Relaxed structures from a DFT study of Ag on Si's site in ZrSiO4 (I41/amd)

They can include metastable forms and reference structures, such as a clean host or a free molecule. Learned potentials proposed many of the starting structures, and made any amorphous part.

A periodic cell (AgO168Si41Zr42, charge -1), relaxed in r2SCAN:
252
Lattice="-13.2452 0 5.988 -6.6226 -13.2452 0 3.3113 3.3113 14.9701" pbc="T T T"
O -4.495 -8.187 0.294
Si -3.305 -4.97 0.747
O -6.25 -10.244 0.824
O -6.717 -12.812 0.967
O -9.945 -12.833 1.822
O -3.295 -6.187 1.823
O -3.31 -3.751 1.82
Ag -7.069 -11.147 2.245
Si -6.614 -4.955 2.243
Zr -3.299 -1.659 2.255
O -7.8 -8.418 2.63
O -5.378 -8.266 2.668
O -5.4 -1.666 2.667
O -1.228 -1.626 2.7
O -12.042 -11.586 3.322
O -7.835 -4.963 3.314
O -5.396 -4.963 3.314
O -5.407 -11.498 3.523
O -7.972 -11.966 3.666
Si -6.598 -8.304 3.734
Zr -9.927 -4.973 3.745
Zr -3.299 -4.978 3.736
Si -6.615 -1.659 3.745
Zr -9.978 -11.628 3.837
O -9.928 -9.511 4.182
O -9.891 -7.079 4.157
O -3.302 -7.057 4.17
O -9.926 -2.89 4.168
O -3.304 -2.899 4.178
O -3.405 -0.469 4.195
O -13.236 -9.504 4.818
O -6.656 -9.498 4.835
O -13.227 -7.059 4.812
O -6.641 -7.063 4.783
O -6.618 -2.88 4.815
O -6.617 -0.441 4.82
O 0.086 -0.496 4.893
Si -9.922 -8.287 5.247
Zr -6.616 -4.975 5.233
Si -9.929 -1.662 5.233
Zr -13.272 -11.592 5.252
Zr -6.604 -11.631 5.28
Zr -13.24 -4.956 5.254
Si -3.326 -1.686 5.256
O -17.725 -11.677 5.585
O -15.327 -11.592 5.683
O -11.187 -11.596 5.705
O -11.141 -4.983 5.661
O -8.708 -4.973 5.663
O -4.529 -4.977 5.661
O -2.084 -4.975 5.662
O -8.741 -11.565 5.782
O -15.312 -8.284 6.3
O -11.147 -8.272 6.312
O -8.717 -8.283 6.333
O -4.528 -8.289 6.304
O -11.147 -1.654 6.301
O -8.712 -1.652 6.309
O -4.536 -1.693 6.337
O -2.097 -1.655 6.317
Si -16.578 -11.6 6.732
Zr -13.236 -8.277 6.737
Zr -6.624 -8.298 6.731
Si -9.927 -4.967 6.738
Si -3.306 -4.975 6.728
Zr -6.628 -1.66 6.745
Zr -13.249 -1.562 6.72
Si -9.979 -11.584 6.795
O -6.626 -6.198 7.146
O -13.248 -10.37 7.169
O -6.619 -10.366 7.192
O -13.238 -6.186 7.161
O -6.631 -3.756 7.153
O -13.245 -3.741 7.159
O -6.634 0.433 7.173
O -0.001 0.415 7.203
O -16.596 -10.361 7.778
O -9.928 -6.185 7.813
O -3.306 -6.195 7.798
O -3.304 -3.756 7.803
O -9.932 -3.744 7.805
O -9.963 0.439 7.818
O -9.996 -10.363 7.86
O -3.363 0.434 7.852
Si -13.271 -11.589 8.246
Zr -16.552 -8.289 8.224
Zr -9.929 -8.274 8.249
Zr -3.307 -8.288 8.23
Si -13.24 -4.955 8.226
Si -6.626 -4.979 8.22
Zr -3.312 -1.657 8.243
Zr -9.951 -1.641 8.233
Si -0.005 1.652 8.249
O -12.029 -1.635 8.649
O -14.459 -8.276 8.654
O -12.02 -8.272 8.662
O -7.84 -8.28 8.664
O -5.399 -8.281 8.656
O -7.85 -1.661 8.659
O -5.409 -1.664 8.665
O -1.218 -1.664 8.66
O -14.486 -11.582 9.312
O -12.044 -11.592 9.318
O -14.458 -4.975 9.304
O -12.02 -4.974 9.303
O -7.841 -4.975 9.298
O -5.403 -4.976 9.284
O -1.228 1.657 9.319
O 1.221 1.652 9.314
Zr -16.658 -11.587 9.749
Si -13.244 -8.278 9.73
Si -6.616 -8.283 9.73
Zr -9.933 -4.962 9.728
Zr -3.305 -4.965 9.7
Si -6.631 -1.658 9.731
Si 0.004 -1.658 9.727
Si -13.235 -1.647 9.737
Zr -3.326 1.66 9.757
O -3.312 -7.056 10.14
O -3.307 -2.867 10.142
O -16.534 -9.493 10.152
O -9.924 -9.49 10.176
O -9.924 -7.053 10.163
O -9.936 -2.88 10.157
O -9.938 -0.444 10.165
O -3.309 -0.432 10.165
O -13.239 -9.494 10.806
O -6.622 -9.501 10.804
O -13.242 -7.06 10.802
O -6.618 -7.06 10.797
O -13.243 -2.898 10.785
O -6.63 -2.879 10.802
O -6.624 -0.442 10.806
O 0.003 -0.439 10.801
Zr -13.267 -11.591 11.214
Si -16.548 -8.281 11.224
Si -9.922 -8.269 11.241
Si -3.312 -8.279 11.21
Zr -13.24 -4.969 11.221
Zr -6.619 -4.969 11.212
Si -9.929 -1.662 11.233
Si -3.305 -1.656 11.226
Zr 0.004 1.654 11.227
O -8.708 -4.966 11.648
O -4.529 -4.909 11.6
O -2.081 -4.921 11.606
O -17.762 -11.621 11.74
O -15.32 -11.594 11.668
O -11.147 -4.969 11.655
O -4.534 1.661 11.658
O -2.09 1.661 11.663
O -15.333 -8.28 12.303
O -11.144 -8.269 12.308
O -8.702 -8.271 12.314
O -4.537 -8.286 12.268
O -11.129 -1.688 12.327
O -8.703 -1.662 12.302
O -4.525 -1.655 12.296
O -2.083 -1.653 12.295
Zr -13.239 -8.283 12.722
Zr -6.604 -8.274 12.729
Si -9.924 -4.972 12.723
Si -3.308 -4.926 12.665
Zr -13.232 -1.666 12.726
Zr -6.617 -1.657 12.724
Zr 0.012 -1.656 12.717
Si -3.313 1.664 12.727
Si -9.896 1.641 12.753
O -13.23 -6.195 13.145
O -6.616 -6.181 13.129
O -13.233 -3.755 13.142
O -0.001 0.435 13.143
O -13.234 -10.372 13.152
O -6.614 -10.37 13.156
O -6.621 -3.749 13.15
O -6.614 0.429 13.15
O -3.331 -6.163 13.678
O -16.522 -10.379 13.817
O -9.93 -10.364 13.8
O -9.922 -6.191 13.797
O -9.908 -3.761 13.805
O -3.299 -3.716 13.756
O -9.887 0.423 13.827
O -3.311 0.442 13.795
Zr -9.927 -8.279 14.228
Zr -3.275 -8.303 14.181
Si -13.231 -4.975 14.212
Si -6.609 -4.975 14.214
Zr -9.925 -1.667 14.231
Zr -3.302 -1.634 14.216
Si 0.002 1.65 14.223
Si -6.61 1.651 14.219
O -14.458 -8.279 14.643
O -12.019 -8.28 14.645
O -5.405 -8.242 14.626
O -7.831 -1.677 14.65
O -5.39 -1.659 14.642
O -1.213 -1.657 14.643
O -7.84 -8.259 14.678
O -12.016 -1.669 14.652
O -14.452 -4.972 15.278
O -12.012 -4.97 15.287
O -7.819 -5.007 15.305
O -5.387 -4.971 15.28
O -7.825 1.648 15.293
O -5.389 1.647 15.291
O -1.224 1.65 15.288
O 1.214 1.631 15.295
Zr -3.271 -4.926 15.625
Si -13.24 -8.281 15.716
Si -6.599 -8.301 15.727
Zr -9.923 -4.977 15.718
Si -6.607 -1.671 15.715
Zr -9.925 1.642 15.719
Zr -3.302 1.66 15.724
O -16.554 -9.504 16.134
O -9.94 -9.498 16.15
O -9.938 -7.062 16.149
O -9.915 -2.896 16.15
O -3.311 -2.856 16.139
O -9.926 -0.459 16.144
O -3.304 -0.425 16.142
O -13.235 -9.506 16.78
O -13.235 -7.058 16.782
O -6.485 -7.099 16.831
O -13.236 -2.877 16.785
O -6.596 -2.896 16.785
O -6.609 -0.456 16.791
Si -9.945 -8.281 17.222
Zr -13.231 -4.969 17.202
Zr -6.605 -4.982 17.217
Si -9.922 -1.672 17.219
Zr -6.612 1.645 17.204
O -11.131 -4.974 17.637
O -8.692 -4.987 17.645
O -11.147 1.615 17.62
O -8.703 1.603 17.61
O -4.522 1.649 17.64
O -15.321 -8.281 18.244
O -11.164 -8.281 18.292
O -11.144 -1.666 18.286
O -8.699 -1.675 18.285
Zr -13.247 -8.292 18.707
Si -9.917 -4.972 18.718
Si -9.921 1.61 18.685
O -13.243 -6.183 19.129
O -13.205 -3.746 19.109
O -6.599 2.85 19.108
O -9.906 2.855 19.697
O -9.927 0.411 19.77
Si -13.212 -4.955 20.191
O -12.024 -1.663 20.629

A periodic cell (AgO168Si41Zr42, charge +1), relaxed in r2SCAN:
252
Lattice="-13.2452 0 5.988 -6.6226 -13.2452 0 3.3113 3.3113 14.9701" pbc="T T T"
O -4.544 -8.259 0.307
Si -3.313 -4.97 0.743
O -9.97 -12.809 1.82
O -3.337 -6.199 1.811
O -3.302 -3.752 1.818
O -7.241 -12.307 2.237
Ag -5.931 -10.835 2.194
Si -6.618 -4.925 2.242
Zr -3.33 -1.655 2.255
O -5.432 -8.546 2.633
O -7.847 -8.238 2.623
O -5.411 -1.651 2.673
O -1.212 -1.674 2.672
O -12.051 -11.579 3.323
O -7.837 -4.955 3.314
O -5.398 -4.938 3.31
O -7.87 -11.914 3.438
Zr -9.987 -11.595 3.734
Si -6.659 -8.328 3.72
Zr -9.93 -4.963 3.745
Zr -3.313 -4.966 3.734
Si -6.627 -1.65 3.749
O -9.918 -9.497 4.143
O -3.357 -7.078 4.141
O -9.938 -7.057 4.156
O -9.941 -2.863 4.181
O -3.306 -2.88 4.163
O -3.35 -0.448 4.161
O -6.699 -9.554 4.787
O -13.252 -9.506 4.811
O -13.241 -7.074 4.81
O -6.564 -7.091 4.762
O -6.622 -2.874 4.814
O -6.628 -0.432 4.822
O 0.022 -0.491 4.889
Si -9.927 -8.28 5.222
Zr -13.241 -4.996 5.221
Zr -6.621 -4.975 5.219
Si -3.311 -1.66 5.239
Zr -6.55 -11.653 5.322
Zr -13.261 -11.594 5.252
Si -9.943 -1.647 5.257
O -8.706 -11.578 5.622
O -4.53 -4.961 5.643
O -2.089 -4.971 5.64
O -17.874 -11.626 5.737
O -15.386 -11.572 5.67
O -11.156 -11.578 5.663
O -11.158 -4.962 5.668
O -8.715 -4.971 5.654
O -15.346 -8.303 6.314
O -11.147 -8.293 6.297
O -8.706 -8.264 6.294
O -4.528 -8.316 6.304
O -8.719 -1.654 6.324
O -4.529 -1.657 6.311
O -2.085 -1.659 6.304
O -11.166 -1.647 6.334
Si -9.909 -11.576 6.712
Zr -13.232 -8.3 6.723
Zr -6.621 -8.295 6.724
Si -9.931 -4.965 6.732
Si -3.308 -4.957 6.711
Zr -6.617 -1.661 6.736
Si -16.593 -11.62 6.754
Zr -13.25 -1.796 6.783
O -13.241 -6.215 7.147
O -6.631 -6.197 7.123
O -6.631 -3.755 7.137
O -13.241 -10.378 7.156
O -6.598 -10.372 7.188
O -13.242 -3.791 7.162
O -6.616 0.438 7.157
O 0.021 0.425 7.211
O -16.648 -10.388 7.825
O -9.899 -10.36 7.792
O -9.933 -6.188 7.799
O -3.312 -6.174 7.779
O -9.939 -3.745 7.805
O -3.304 -3.732 7.779
O -9.917 0.421 7.835
O -3.275 0.452 7.787
Si -13.203 -11.594 8.235
Zr -16.526 -8.28 8.228
Zr -9.924 -8.275 8.222
Zr -3.301 -8.264 8.221
Si -13.244 -5.022 8.238
Si -6.631 -4.979 8.202
Zr -3.299 -1.628 8.219
Zr -9.912 -1.655 8.251
Si 0.043 1.66 8.267
O -12.021 -8.294 8.646
O -7.834 -8.277 8.643
O -5.394 -8.269 8.65
O -12.043 -1.607 8.639
O -5.394 -1.635 8.647
O -14.459 -8.294 8.651
O -7.828 -1.653 8.653
O -1.205 -1.651 8.66
O -14.407 -11.585 9.316
O -11.975 -11.585 9.292
O -14.471 -5.003 9.289
O -12.022 -4.992 9.296
O -7.846 -4.971 9.282
O -5.408 -4.971 9.262
O -1.182 1.667 9.327
O 1.264 1.667 9.339
O -18.452 -11.722 9.689
Zr -9.893 -11.569 9.716
Si -13.234 -8.292 9.726
Si -6.616 -8.27 9.719
Zr -9.931 -4.974 9.725
Zr -3.311 -4.917 9.667
Si -13.24 -1.65 9.747
Si -6.607 -1.64 9.726
Si 0.014 -1.64 9.734
Zr -16.448 -11.626 9.86
O -9.921 -9.488 10.148
O -9.935 -7.056 10.145
O -3.297 -7.004 10.126
O -3.31 -2.824 10.119
O -3.296 -0.396 10.138
O -16.499 -9.51 10.166
O -9.945 -2.889 10.16
O -9.869 -0.469 10.186
O -13.232 -9.504 10.806
O -6.619 -9.484 10.803
O -13.24 -7.066 10.788
O -6.629 -7.046 10.785
O -13.225 -2.903 10.776
O -6.619 -2.862 10.787
O -6.606 -0.423 10.803
O 0.024 -0.421 10.81
Si -16.551 -8.285 11.223
Si -9.937 -8.27 11.221
Si -3.303 -8.226 11.179
Zr -13.237 -4.978 11.219
Zr -6.629 -4.952 11.191
Si -3.303 -1.615 11.207
Zr -6.562 1.659 11.241
Zr 0.025 1.669 11.25
Si -9.915 -1.685 11.252
O -11.15 -4.968 11.646
O -8.715 -4.967 11.64
O -4.54 -4.842 11.563
O -2.079 -4.827 11.562
O -15.269 -11.604 11.711
O -4.499 1.684 11.652
O -2.063 1.678 11.655
O 2.111 1.749 11.73
O -17.715 -11.618 11.834
O -4.536 -8.229 12.243
O -11.152 -8.274 12.297
O -8.718 -8.263 12.296
O -15.332 -8.249 12.294
O -11.131 -1.663 12.326
O -8.695 -1.673 12.319
O -4.521 -1.61 12.284
O -2.082 -1.613 12.28
Si -3.309 -4.822 12.601
Zr -13.238 -8.278 12.724
Zr -6.649 -8.273 12.709
Si -9.931 -4.961 12.718
Zr -13.23 -1.675 12.74
Zr -6.612 -1.645 12.723
Zr 0.004 -1.648 12.722
Si -3.281 1.695 12.722
Si -9.84 1.647 12.822
O -13.228 -6.189 13.133
O -6.597 -6.175 13.13
O -13.232 -3.754 13.132
O -6.659 -3.732 13.112
O -13.227 -10.364 13.168
O -6.641 -10.365 13.155
O -6.594 0.444 13.171
O 0.032 0.442 13.165
O -3.289 -6.083 13.578
O -3.316 -3.653 13.731
O -9.91 -10.339 13.801
O -9.933 -6.18 13.792
O -9.924 -3.746 13.798
O -3.295 0.476 13.794
O -16.455 -10.36 13.861
O -9.828 0.431 13.886
Zr -3.367 -8.116 14.063
Zr -9.929 -8.257 14.225
Si -13.231 -4.971 14.205
Si -6.65 -4.944 14.187
Zr -9.914 -1.653 14.245
Zr -3.304 -1.578 14.207
Si -6.604 1.664 14.244
Si 0.012 1.665 14.233
O -5.409 -8.373 14.587
O -14.455 -8.264 14.644
O -12.018 -8.27 14.648
O -1.215 -1.636 14.634
O -7.835 -8.241 14.651
O -12.007 -1.651 14.658
O -7.825 -1.649 14.657
O -5.386 -1.646 14.65
O -5.426 -4.863 15.24
O -14.456 -4.963 15.261
O -12.019 -4.961 15.286
O -7.85 -4.98 15.281
O -7.81 1.665 15.342
O -5.382 1.673 15.309
O -1.209 1.654 15.303
O 1.231 1.673 15.316
Zr -3.352 -4.847 15.567
Si -13.238 -8.268 15.719
Si -6.592 -8.288 15.705
O -3.606 -6.869 15.694
Zr -9.933 -4.959 15.714
Si -6.607 -1.642 15.725
Zr -3.306 1.689 15.723
Zr -9.899 1.679 15.784
O -16.547 -9.46 16.134
O -9.94 -9.481 16.15
O -9.947 -7.045 16.148
O -3.277 -2.829 16.141
O -3.316 -0.396 16.141
O -9.922 -2.865 16.151
O -9.927 -0.412 16.197
O -13.236 -9.48 16.804
O -6.546 -7.066 16.779
O -13.242 -7.046 16.789
O -13.228 -2.859 16.794
O -6.621 -2.861 16.798
O -6.613 -0.424 16.803
Si -9.955 -8.263 17.218
Zr -13.239 -4.95 17.193
Zr -6.618 -4.958 17.193
Si -9.928 -1.652 17.23
Zr -6.614 1.669 17.239
O -11.153 -4.965 17.637
O -8.709 -4.978 17.634
O -8.708 1.743 17.719
O -4.536 1.676 17.652
O -11.17 -8.269 18.298
O -15.338 -8.244 18.254
O -11.145 -1.664 18.306
O -8.712 -1.661 18.306
Zr -13.247 -8.271 18.708
Si -9.931 -4.979 18.703
Si -9.925 1.742 18.806
O -13.282 -6.185 19.13
O -13.235 -3.742 19.134
O -6.626 2.895 19.165
O -9.93 0.46 19.819
O -9.935 2.925 19.965
Si -13.252 -4.965 20.201
O -12.017 -1.665 20.642

A periodic cell (AgO168Si41Zr42, charge +3), relaxed in r2SCAN:
252
Lattice="-13.2452 0 5.988 -6.6226 -13.2452 0 3.3113 3.3113 14.9701" pbc="T T T"
O -4.569 -8.266 0.313
Si -3.317 -4.961 0.745
O -6.823 -10.269 0.77
O -9.961 -12.805 1.833
O -3.335 -6.187 1.818
O -3.302 -3.748 1.825
Ag -5.654 -10.934 2.134
O -7.373 -12.002 2.227
Zr -3.337 -1.659 2.249
Si -6.627 -4.92 2.256
O -5.433 -8.386 2.637
O -7.852 -8.287 2.635
O -1.197 -1.589 2.648
O -5.408 -1.639 2.683
O -12.091 -11.587 3.326
O -7.844 -4.957 3.326
O -5.404 -4.954 3.318
O -7.882 -11.78 3.412
Si -6.652 -8.316 3.729
Zr -3.32 -4.962 3.749
Zr -10.086 -11.591 3.753
Zr -9.937 -4.973 3.751
Si -6.63 -1.654 3.754
O -9.935 -9.513 4.157
O -9.936 -7.073 4.16
O -3.343 -7.081 4.152
O -9.946 -2.878 4.182
O -3.293 -2.866 4.158
O -3.319 -0.431 4.17
O -6.648 -9.587 4.748
O -13.265 -9.524 4.816
O -13.261 -7.093 4.818
O -6.616 -7.102 4.799
O -6.624 -2.878 4.819
O -6.639 -0.434 4.826
O -0.042 -0.44 4.863
Si -9.936 -8.29 5.234
Zr -13.249 -5.023 5.221
Zr -6.632 -4.973 5.232
Si -3.307 -1.655 5.243
Zr -13.284 -11.605 5.268
Si -9.941 -1.661 5.254
Zr -6.553 -11.62 5.379
O -8.709 -11.584 5.624
O -4.536 -4.963 5.649
O -2.096 -4.961 5.647
O -17.886 -11.704 5.714
O -15.39 -11.561 5.679
O -11.168 -11.59 5.672
O -11.167 -4.983 5.671
O -8.723 -4.981 5.662
O -15.374 -8.334 6.329
O -11.157 -8.298 6.305
O -8.708 -8.296 6.296
O -4.546 -8.321 6.297
O -11.165 -1.656 6.332
O -8.722 -1.666 6.327
O -4.531 -1.655 6.306
O -2.086 -1.661 6.313
Si -16.603 -11.677 6.725
Si -9.914 -11.588 6.721
Zr -13.244 -8.312 6.731
Zr -6.631 -8.276 6.744
Si -9.942 -4.982 6.736
Si -3.315 -4.959 6.719
Zr -6.621 -1.672 6.74
Zr -13.243 -1.843 6.766
O -6.63 -6.197 7.143
O -6.633 -3.761 7.147
O -13.246 -10.389 7.16
O -6.599 -10.374 7.198
O -13.261 -6.233 7.156
O -13.247 -3.81 7.174
O -6.625 0.426 7.164
O 0.022 0.433 7.214
O -16.817 -10.418 7.798
O -9.907 -10.372 7.796
O -9.937 -6.203 7.805
O -3.318 -6.182 7.78
O -9.952 -3.76 7.808
O -3.314 -3.738 7.791
O -9.892 0.408 7.841
O -3.279 0.438 7.791
Si -13.2 -11.605 8.236
Zr -9.939 -8.287 8.23
Zr -3.313 -8.27 8.211
Zr -16.547 -8.232 8.229
Si -13.251 -5.042 8.248
Si -6.634 -4.977 8.221
Zr -3.309 -1.64 8.231
Zr -9.903 -1.687 8.253
Si 0.036 1.657 8.285
O -7.845 -8.281 8.648
O -12.04 -1.581 8.638
O -14.48 -8.32 8.659
O -12.038 -8.304 8.651
O -5.407 -8.273 8.652
O -7.831 -1.67 8.659
O -1.212 -1.659 8.664
O -5.398 -1.648 8.654
O -14.419 -11.577 9.305
O -11.985 -11.599 9.303
O -14.477 -5.003 9.301
O -12.03 -5.006 9.305
O -7.853 -4.973 9.294
O -5.413 -4.97 9.284
O -1.193 1.659 9.333
O 1.258 1.659 9.347
O -18.444 -11.887 9.678
Zr -9.901 -11.583 9.722
Si -13.251 -8.303 9.731
Si -6.629 -8.277 9.725
Zr -9.936 -4.991 9.73
Zr -3.318 -4.932 9.686
Si -6.611 -1.652 9.735
Si 0.006 -1.651 9.742
Si -13.239 -1.628 9.743
Zr -16.403 -11.656 9.88
O -16.55 -9.529 10.145
O -3.312 -7.022 10.118
O -3.317 -2.847 10.139
O -3.301 -0.415 10.146
O -9.935 -9.501 10.152
O -9.946 -7.069 10.15
O -9.955 -2.9 10.16
O -9.851 -0.48 10.196
O -13.242 -9.516 10.81
O -6.631 -9.494 10.804
O -13.26 -7.074 10.793
O -6.64 -7.055 10.793
O -13.235 -2.877 10.772
O -6.621 -2.871 10.802
O -6.62 -0.43 10.806
O 0.016 -0.432 10.816
Si -16.567 -8.304 11.216
Si -9.95 -8.283 11.225
Si -3.323 -8.248 11.16
Zr -13.244 -4.984 11.222
Zr -6.638 -4.961 11.209
Si -3.31 -1.632 11.219
Si -9.922 -1.702 11.257
Zr -6.549 1.65 11.253
Zr 0.018 1.657 11.258
O -8.722 -4.975 11.648
O -4.546 -4.894 11.602
O -2.091 -4.875 11.598
O -15.275 -11.618 11.713
O -11.16 -4.975 11.65
O -4.499 1.67 11.659
O -2.068 1.671 11.66
O 2.107 1.72 11.725
O -17.725 -11.601 11.814
O -4.55 -8.254 12.232
O -15.347 -8.288 12.287
O -11.165 -8.283 12.3
O -8.731 -8.277 12.3
O -11.157 -1.655 12.31
O -8.71 -1.697 12.33
O -4.528 -1.623 12.295
O -2.09 -1.631 12.294
Si -3.317 -4.86 12.647
Zr -13.251 -8.286 12.724
Zr -6.671 -8.282 12.706
Si -9.94 -4.97 12.722
Zr -6.618 -1.659 12.733
Zr -0.002 -1.661 12.729
Si -3.282 1.684 12.73
Zr -13.247 -1.679 12.753
Si -9.847 1.639 12.822
O -13.247 -6.192 13.135
O -6.613 -6.195 13.14
O -13.243 -3.754 13.135
O -6.645 -3.748 13.136
O -13.23 -10.376 13.168
O -6.63 -10.369 13.161
O -6.599 0.433 13.17
O 0.017 0.434 13.168
O -3.296 -6.135 13.636
O -9.917 -10.349 13.806
O -9.939 -6.188 13.796
O -9.941 -3.754 13.8
O -3.329 -3.685 13.769
O -3.296 0.467 13.802
O -16.479 -10.371 13.854
O -9.859 0.418 13.873
Zr -3.377 -8.188 14.017
Zr -9.945 -8.267 14.225
Si -13.246 -4.975 14.21
Si -6.647 -4.967 14.201
Zr -9.923 -1.669 14.25
Zr -3.313 -1.587 14.21
Si -6.609 1.652 14.245
Si 0.009 1.657 14.235
O -5.401 -8.356 14.611
O -14.472 -8.274 14.638
O -12.031 -8.276 14.647
O -1.224 -1.647 14.645
O -7.841 -8.256 14.653
O -12.019 -1.661 14.658
O -7.835 -1.66 14.662
O -5.394 -1.65 14.654
O -14.468 -4.966 15.273
O -12.032 -4.967 15.287
O -7.851 -4.983 15.293
O -5.418 -4.931 15.261
O -7.822 1.65 15.334
O -5.39 1.658 15.313
O -1.209 1.662 15.31
O 1.233 1.659 15.314
Zr -3.362 -4.822 15.647
Si -13.255 -8.278 15.712
Si -6.608 -8.287 15.71
Zr -9.947 -4.968 15.714
Si -6.614 -1.652 15.728
Zr -3.312 1.68 15.727
Zr -9.904 1.658 15.784
O -16.562 -9.482 16.122
O -9.965 -7.053 16.149
O -3.309 -2.825 16.149
O -9.959 -9.489 16.151
O -9.933 -2.881 16.152
O -9.932 -0.431 16.192
O -3.312 -0.398 16.151
O -13.254 -9.493 16.796
O -13.261 -7.059 16.787
O -6.573 -7.075 16.797
O -13.241 -2.872 16.8
O -6.614 -2.877 16.796
O -6.624 -0.438 16.809
Si -9.994 -8.271 17.212
Zr -13.25 -4.961 17.201
Zr -6.642 -4.96 17.205
Si -9.935 -1.668 17.232
Zr -6.613 1.653 17.239
O -11.167 -4.984 17.64
O -8.722 -4.993 17.644
O -8.71 1.722 17.713
O -4.536 1.666 17.654
O -15.359 -8.269 18.24
O -11.196 -8.278 18.301
O -11.152 -1.678 18.307
O -8.717 -1.684 18.306
Zr -13.262 -8.286 18.686
Si -9.948 -4.995 18.708
Si -9.927 1.705 18.794
O -13.305 -6.21 19.141
O -13.243 -3.759 19.142
O -6.622 2.884 19.164
O -9.927 0.43 19.811
O -9.944 2.892 19.949
Si -13.274 -4.983 20.205
O -12.022 -1.666 20.645
